Simulation summary

PBEsol predicts that the (11-20) surface plane of Zn3SSeTe (space group P3m1) (slab thickness = 4.0 Å) has a surface energy per unit area of 0.28 J m-2. PBEsol predicts that the (001) surface plane of perovskite NaMgF3 (space group Pnma) (slab thickness = 5.4 Å) has a theoretical electronic band gap of 5.67 eV. PBE gives the (100) surface plane of Co3Ag (space group I4/mmm) (slab thickness = 3.7 Å) a vacuum work function of 4.46 eV. revPBE gives Cl substituting for O in calcite LuBO3 (space group R-3c) (5.56% Cl) (remark: doubtful: the cell's symmetry or starting geometry may have kept it from a lower structure) a theoretical max. energy gap near EF of 4.345 eV and a theoretical ε(lowest unoccupied) − ε(highest occupied) of 0.475 eV. PBE gives CaZrPt6 (space group P4/mmm) an average DOS within approximately ±0.4 eV of the Fermi level of 0.613 states/eV per atom. r2SCAN gives a (010)-oriented slab of HfZrO4 (thickness: approx. 10 Å, indexing: ordered cell, substitution: Se for outermost O) an ionization energy of 6.77 eV. Experimentally, InN (F-43m) has a band gap of 0.61 eV (zincblende, direct). HSE06 gives zinc-blende InN a theoretical electronic band gap of 0.53 eV. PBEsol predicts that a neutral platinum vacancy in A15 Nb3Pt (niobium-rich, 32 atoms/cell) has an energy of formation of 3.18 eV. PET-OMat-S (machine-learned potential) predicts that the (001) surface plane of IrCoSi2 (space group P21) (slab thickness = 13.7 Å) has a surface energy per unit area of 1.41 J m-2. PBEsol predicts that ZrTiSi4 (space group F222) has a cell volume per atom of 15.1 Å³/atom. Experiment gives Sn3N4 (Fd-3m) an ionisation energy of 5.9 eV (film). PBE predicts that the (0001) surface of beta-Sn3N4 (space group P63/m) (6.9 Å film) has an ionization energy of 5.32 eV. PBEsol predicts that the (110) surface plane of Hf2CN (space group P4/mmm) (slab thickness = 4.5 Å) has a vacuum work function of 2.62 eV. r2SCAN gives a sheet of MoSSe (space group P63mc) (2 layers) a theoretical smallest direct gap of 1.135 eV. PBE+D3(BJ) gives a two-dimensional crystal of Mo2SSe3 (space group Cm) (N = 2 layers) an energy of cleavage of 0.57 J m-2. PBEsol predicts that the (100) surface plane of ZrGeO4 (space group I-4m2) (slab thickness = 3.8 Å) has an electron affinity of 4.52 eV. PBEsol gives the (110) surface plane of ZrSnS4 (space group Imma) (slab thickness = 5.1 Å) an ionization energy of 6.00 eV. PBEsol gives MoSeTe (space group P-6m2) a theoretical max. energy gap near EF of 0.563 eV and a theoretical ε(lowest unoccupied) − ε(highest occupied) of 0.563 eV. PBE gives Ga7As2P2Sb3 (space group P1) (remark: doubtful: the gap is so narrow that the bands may be inverted) a me* of 0.02 m_e. r2SCAN predicts that LiMgOs2O6 (space group R32) has a theoretical electronic band gap of 0.00 eV. PBEsol gives the (11-20) surface plane of 2H-Ge (H-terminated 6.0 Å slab) an ionization energy of 4.95 eV. PBE predicts that WMoN2 (space group P-3m1) has an average DOS within approximately ±0.2 eV of the Fermi level of 0.431 states/eV per atom and a mean carrier speed at the Fermi energy of 7.496 10⁵ m/s. r2SCAN predicts that the (10-10) surface plane of anti-CdI2-type Ti2O (space group P-3m1) (slab thickness = 12.9 Å) has an average DOS within approximately ±0.2 eV of the Fermi level of 0.990 states/eV per atom. r2SCAN+rVV10 predicts that nitrogen substituting for sulfur in PdSeS (space group P21/c) (on 1 of 8 sublattice sites) (remark: doubtful) has a substitution energy E_sub of 2.42 eV. PBEsol gives IrPtSi2 (space group P21/m) a unit-cell parameter a of 5.417 angstrom, a cell length b of 3.544 angstrom, a cell parameter along the c axis of 6.028 angstrom, a ρ of 12.73 g/cc, a ⟨dNN⟩ of 2.405 angstrom and a conventional unit cell angle β of 90.60 deg. PBEsol gives zinc substituting for gallium (site 2 of 3) in Ga3AlO6 (space group Cm) (Zn doping level: 16.7%) a unit-cell parameter a of 12.33 angstrom, a cell length b of 3.028 angstrom, a cell parameter along the c axis of 5.755 angstrom, a mean dopant-site bond length (CN = 6) of 2.068 angstrom and a relative change in mean atomic volume of 1.116 %. r2SCAN predicts that the (100) surface plane of Sr2LaTaAs4 (space group C2/m) (slab thickness = 7.1 Å) has a vacuum work function of 1.91 eV. PBEsol predicts that SiGe7 (space group P-43m) has a polycrystalline transverse sound velocity of 3.210 km s⁻¹ and a Debye temperature ΘD from the average sound velocity of 374.9 K. PBE gives a (110)-oriented slab of HfRu (film thickness ~9 Å) a vacuum work function of 4.39 eV. HSE06 gives the (11-20) surface plane of Al2PAs (space group R3m) (slab thickness = 9.9 Å) an electron affinity of 4.47 eV. r2SCAN predicts that the (010) surface plane of Ti5Nb (space group Cm) (slab thickness = 8.5 Å) has a vacuum work function of 3.42 eV. PBEsol predicts that Li3Al2GaO6 (space group C2/m) has a me* of 0.31 m_e. MACE-MPA-0 (machine-learned potential) predicts that BaSrHf2O6 (space group Amm2) has a Hill shear modulus of 91.30 GPa, a Hill-averaged Young's modulus of 226.9 GPa, a max. Γ phonon freq. (computed cell) of 760.3 cm-1, an isotropic Poisson ratio (VRH) of 0.242, a speed of sound (longitudinal, polycrystalline) of 5.881 km s⁻¹ and a polycrystalline transverse sound velocity of 3.429 km s⁻¹.